First-principles data

With r2SCAN, we obtain for GaBAs$_2$ (P-4m2) (-1.2% biaxial strain in the (001) plane) a V/N of 18 A^3/atom.
Calculations on zinc-blende CdTe (F-43m) (+1.5% biaxial strain in the (001) plane, other dimensions held) with PET-OMAD-S+D3(BJ) (machine-learned potential) yield a strain energy per atom of 4.133 meV per atom and an average in-plane stress (tensile positive) of 1.294 GPa.
Calculations on InNaSe$_2$ (R-3m) with PBEsol yield an arithmetic mean of the Voigt and Reuss shear moduli of 25.11 GPa, a VRH Young's modulus of 62.81 GPa, a C$_{11}$ of 88.14 GPa, a C$_{12}$ of 29.80 GPa and a C$_{13}$ of 22.22 GPa.
Calculations on Mo$_2$NbW (P2/m) with PBEsol yield an electronic density of states near the Fermi level (within about 0.2 eV) of 0.462 states/eV per atom, an average Fermi velocity of 7.531 10⁵ m/s, an arithmetic mean of the Voigt and Reuss shear moduli of 117.7 GPa, a VRH Young's modulus of 307.7 GPa, a Drude plasma energy ħω_p averaged over directions of 7.368 eV and a ρ × λ (directional average) of 8.446 10⁻¹⁶ Ω m².
With PBE, we obtain for TaAgPtRu (F-43m) an average Fermi velocity of 4.722 10⁵ m/s.
With LDA, we obtain for AuHf$_2$ (I4/mmm) (+2.4% biaxial strain in the (001) plane, other dimensions held) an electronic density of states near the Fermi level (within about 0.2 eV) of 0.401 states/eV per atom and an average Fermi velocity of 4.438 10⁵ m/s.
With PBEsol, we obtain for Ge$_2$Si (Fm-3m) an E$_f$ of 0.3 eV/atom.
Calculations on B2 HfRu (Pm-3m) with LDA yield a V/N of 16 A^3/atom. As measured, HfRu (Pm-3m) has a volume of 16.90 Å³/atom (diffraction).